With r²SCAN+D3(BJ), we obtain for Te-site As in 1T-platinum ditelluride (1/18 substitution) a lattice constant a of 4.025 Å, a lattice constant c of 5.242 Å, a mean distance from the doped site to its 3 nearest neighbours of 2.571 Å and a change in volume per atom of -1.517 %.

With rev-vdW-DF2, we obtain for SnGeSb4Te8 [C2/m, no. 12] a lattice constant a of 27.52 Å, a lattice constant b of 4.329 Å, a lattice constant c of 7.519 Å, a density of 6.329 g/cm³, a mean distance to the nearest neighbour of 3.031 Å and a β of the conventional cell of 95.40 °.

With GGA-PBE, we obtain for ordered Hf0.5Zr0.5O2 [P2_1/m, no. 11] a lattice constant a of 5.247 Å, a lattice constant b of 3.609 Å, a lattice constant c of 7.216 Å, a density of 8.111 g/cm³, a mean distance to the nearest neighbour of 2.074 Å and a β of the conventional cell of 90.04 °.

With r²SCAN, we obtain for Cs2TeI6 [Fm-3m] a lattice constant a of 11.90 Å, a density of 4.556 g/cm³, a mean distance to the nearest neighbour of 3.234 Å and a shortest distance between two atoms of 2.957 Å. In experiments on Cs2TeI6 (Fm-3m), a = 11.7 Å (K2PtCl6 type, X-ray powder diffraction) and the density is 4.7 g/cm³ (cubic).

Calculations on ferroelectric lithium metaniobate with GGA-PBE yield a lattice constant a of 5.185 Å, a lattice constant c of 14.00 Å, a density of 4.518 g/cm³, a mean distance to the nearest neighbour of 1.924 Å and a mean distance from Nb to its 6 nearest neighbours of 2.020 Å. Experiment gives it a = 5.148, c = 13.863 Å (single crystal, congruent composition) and a density of 4.64 g/cm³ (trigonal, X-ray density).

Calculations on TiCu2Al [P4mm, no. 99] with GGA-PBE yield a lattice constant a of 2.939 Å, a lattice constant c of 6.458 Å, a density of 6.011 g/cm³, a mean distance to the nearest neighbour of 2.566 Å and a shortest distance between two atoms of 2.518 Å.

Calculations on TaPtSe4 [P-3m1, no. 164] with rev-vdW-DF2 yield a lattice constant a of 3.616 Å and a lattice constant c of 11.76 Å.

Calculations on Hf2TiCN2 [I4mm, no. 107] with GGA-PBEsol yield a lattice constant a of 3.155 Å, a lattice constant c of 13.31 Å, a density of 11.15 g/cm³, a mean distance to the nearest neighbour of 2.165 Å and a mean distance from Ti to its 6 nearest neighbours of 2.211 Å.

Calculations on Al-site Si in BAlAs2 [P3m1, no. 156] (1/9 substitution) with GGA-PBEsol yield a lattice constant a of 3.651 Å, a lattice constant c of 6.239 Å, a mean distance from the doped site to its 4 nearest neighbours of 2.342 Å and a change in volume per atom of -0.594 %.

With GGA-PBE, we obtain for Hf2Zr2CN3 [R3m, no. 160] a lattice constant a of 3.250 Å and a lattice constant c of 31.86 Å.

Calculations on Cd substituting for Bi in BiSbSe2Te [R3m] (1 in 7) with PBE+D3(BJ) yield a lattice constant a of 4.142 Å, a lattice constant c of 28.85 Å, a mean distance from the doped site to its 6 nearest neighbours of 2.987 Å and a change in volume per atom of -1.155 %.

With GGA-PBE, we obtain for AuSbTe2 [R3m, no. 160] a lattice constant a of 4.243 Å, a lattice constant c of 21.47 Å, a density of 8.542 g/cm³, a mean distance to the nearest neighbour of 2.911 Å and a shortest distance between two atoms of 2.818 Å.

With GGA-PBE, we obtain for In3PAsSb [P3m1, no. 156] a lattice constant a of 4.426 Å, a lattice constant c of 10.88 Å, a density of 5.149 g/cm³, a mean distance to the nearest neighbour of 2.662 Å and a shortest distance between two atoms of 2.592 Å.

Calculations on Mg2ZnO3 [P-6m2, no. 187] with r²SCAN yield a lattice constant a of 3.475 Å and a lattice constant c of 12.71 Å.

Calculations on corundum-type In2O3 [R-3c] with GGA-PBE yield a lattice constant a of 5.566 Å, a lattice constant c of 14.73 Å, a density of 7.000 g/cm³, a mean distance to the nearest neighbour of 2.152 Å and a shortest distance between two atoms of 2.152 Å. When it is measured, a = 5.487, c = 14.51 Å (α, corundum) and the density is 7.311 g/cm³ (hexagonal).

With GGA-PBE, we obtain for Ge-site As (8-fold site) in Co3Ge2 [P-6m2, no. 187] (1/12 substitution) a lattice constant a of 3.930 Å, a lattice constant c of 4.869 Å, a mean distance from the doped site to its 8 nearest neighbours of 2.507 Å and a change in volume per atom of 0.046 %.

With GGA-PBEsol, we obtain for Bi-site Pb (6-fold site) in LaBi2FeO6 [R3, no. 146] (1/8 substitution) a lattice constant a of 5.939 Å, a lattice constant c of 14.35 Å, a mean distance from the doped site to its 6 nearest neighbours of 2.555 Å and a change in volume per atom of -0.513 %.

Calculations on ordered AlAs0.5Sb0.5 [Cm, no. 8] with GGA-PBEsol yield a lattice constant a of 5.936 Å, a lattice constant b of 5.291 Å, a lattice constant c of 5.878 Å, a density of 5.106 g/cm³, a mean distance to the nearest neighbour of 2.619 Å and a β of the conventional cell of 118.0 °.

With r²SCAN, we obtain for As-site Ge (next to 4 Ga) in InGaPAs [R3m, no. 160] (1/8 substitution) a lattice constant a of 4.080 Å, a lattice constant c of 40.50 Å, a mean distance from the doped site to its 4 nearest neighbours of 2.442 Å and a change in volume per atom of 0.258 %.

Calculations on Ge substituting for Si in α-cristobalite SiO2 [P41212] (1 in 8) with GGA-PBE yield a lattice constant a of 5.067 Å, a lattice constant c of 7.062 Å, a mean distance from the doped site to its 4 nearest neighbours of 1.751 Å and a change in volume per atom of -0.021 %.

Calculations on In2Ga2As3Sb [P3m1, no. 156] with rev-vdW-DF2 yield a lattice constant a of 4.256 Å and a lattice constant c of 14.17 Å.

Calculations on O-site F in ReO3-type tungstia (1/24 substitution) with r²SCAN yield a lattice constant a of 3.813 Å, a mean distance from the doped site to its 2 nearest neighbours of 2.002 Å and a change in volume per atom of 0.385 %.

With GGA-PBEsol, we obtain for Gd-site La in GdBi2O4I [P4/mmm, no. 123] (1/4 substitution) a lattice constant a of 3.936 Å, a lattice constant c of 9.521 Å, a mean distance from the doped site to its 8 nearest neighbours of 2.476 Å and a change in volume per atom of 1.098 %.

Calculations on Y2Si3N4O3 melilite with GGA-PBEsol yield a lattice constant a of 7.581 Å, a lattice constant c of 4.883 Å, a density of 4.332 g/cm³, a mean distance to the nearest neighbour of 1.796 Å and a shortest distance between two atoms of 1.651 Å. Experimentally, it has a = 7.599, c = 4.911 Å (time-of-flight neutron powder diffraction).